Computed values

Calculations on Cs2ZrW3O12 (C2) with HSE06 yield a calculated least direct gap of 4.42 eV, a calculated band gap with spin-orbit coupling of 4.35 eV and a calculated least direct gap with spin-orbit coupling of 4.39 eV. As measured, CsZr0.5W1.5O6 (alloy, Fd-3m) has a band gap of 3.5 eV (diffuse reflectance).
Calculations on Pt3In2Sb (No. 63) with r2SCAN yield an electrons per atom (filled shells, Pt 5d) of 9.0, a band centre from the Fermi level (filled shells, Pt 5d) of -3.57 eV, an electrons per atom (filled shells, In 5s) of 1.2, a band centre from the Fermi level (filled shells, In 5s) of -5.82 eV, an electrons per atom (filled shells, In 5p) of 1.9 and a band centre from the Fermi level (filled shells, In 5p) of -3.76 eV.
Calculations on Sr6CuAg3 (No. 11) with r2SCAN yield an energy of formation of -0.12 eV per atom.
With r2SCAN, we obtain for LaNi6Ga4 (No. 187) an interband ε2 (0.5 eV) of 69, an interband ε2 (0.75 eV) of 48, an interband ε2 (1 eV) of 44, an interband ε2 (1.25 eV) of 33, an interband ε2 (1.5 eV) of 25 and an interband ε2 (2 eV) of 18.
With r2SCAN, we obtain for La2NiAl10 (No. 139) a field gradient Vzz (La) of 5.96 ×10²¹ V/m², a field gradient's asymmetry (La) of 0.00, a quadrupole coupling size (La) of 29.7 MHz, a highest NQR line (La) of 6.36 MHz and a field gradient Vzz (Ni) of 0.03 ×10²¹ V/m².
With r2SCAN, we obtain for HoMn6Sn6 (No. 191) a shear modulus of 49.8 GPa, a Young's modulus of 119 GPa, a Poisson ratio of 0.19, a density of 8.02 g/cm³, a hydrostatic bulk modulus of 63.7 GPa and a universal anisotropy index of 0.11.
With r2SCAN, we obtain for SrPd2In5 (No. 71) a shear modulus of 29.3 GPa, a Young's modulus of 76.5 GPa, a Poisson ratio of 0.31, a density of 7.69 g/cm³, a hydrostatic bulk modulus of 64.8 GPa and a universal anisotropy index of 0.18.
Calculations on Fr5ClF4 (C2/m) with HSE06 yield a calculated least direct gap of 5.88 eV, a calculated band gap with spin-orbit coupling of 5.72 eV and a calculated least direct gap with spin-orbit coupling of 5.77 eV.
With r2SCAN, we obtain for LiCoN (No. 62) a net moment of 0.00 μB per atom.
Calculations on Dy2ReC2 (No. 62) with r2SCAN (remark: metallic, and in good metals electrons carry most of the heat) yield a bulk over shear modulus of 1.67, a longitudinal sound speed of 4.70 km/s, a transverse sound speed of 2.71 km/s, a mean sound speed of 3.01 km/s, a Debye temperature of 352 K and a minimum lattice thermal conductivity of 0.87 W/(m K).
Calculations on Sc4Ge2Sb (I-42d) with r2SCAN yield a sizes of spin moments (with spin-orbit coupling, Sc) of 0.16 μB and a net spin moment (with spin-orbit coupling) of 1.02 μB per formula unit.
Calculations on Ti2Ta4Nb (No. 2) with r2SCAN yield a mean Bader basin volume (Ti) of 12.3 Å³, a mean Bader basin volume (Ta) of 20.4 Å³ and a mean Bader basin volume (Nb) of 18.4 Å³.
With r2SCAN, we obtain for BaCaGa4O8 (P-31m) an electron density of states mass of 0.36 m_e, an effective density of conduction states at 300 K of 5.4e+18 per cm³, a distance to the next conduction band of 2.29 eV, a hole mass of 5.5 m_e, a hole density of states mass of 12 m_e and an effective density of valence states at 300 K of 1.1e+21 per cm³.
With r²SCAN+U, we obtain for LiCrV(P2O7)2 (No. 1) a hole mass (along a) of 2.6 m_e and a hole mass (at 21° from [01−1]) of 28 m_e.
With r2SCAN, we obtain for HP2-silicon disulfide (No. 14) an elastic constant (C11) of 41.0 GPa, an elastic constant (C12) of 20.0 GPa, an elastic constant (C13) of 16.5 GPa, an elastic constant (C22) of 40.7 GPa, an elastic constant (C23) of 20.4 GPa and an elastic constant (C33) of 31.2 GPa.
With r2SCAN, we obtain for BaSr3 (No. 123) a shear modulus of 6.8 GPa, a Young's modulus of 16.9 GPa, a Poisson ratio of 0.24, a density of 2.88 g/cm³, a hydrostatic bulk modulus of 10.8 GPa and a universal anisotropy index of 3.1.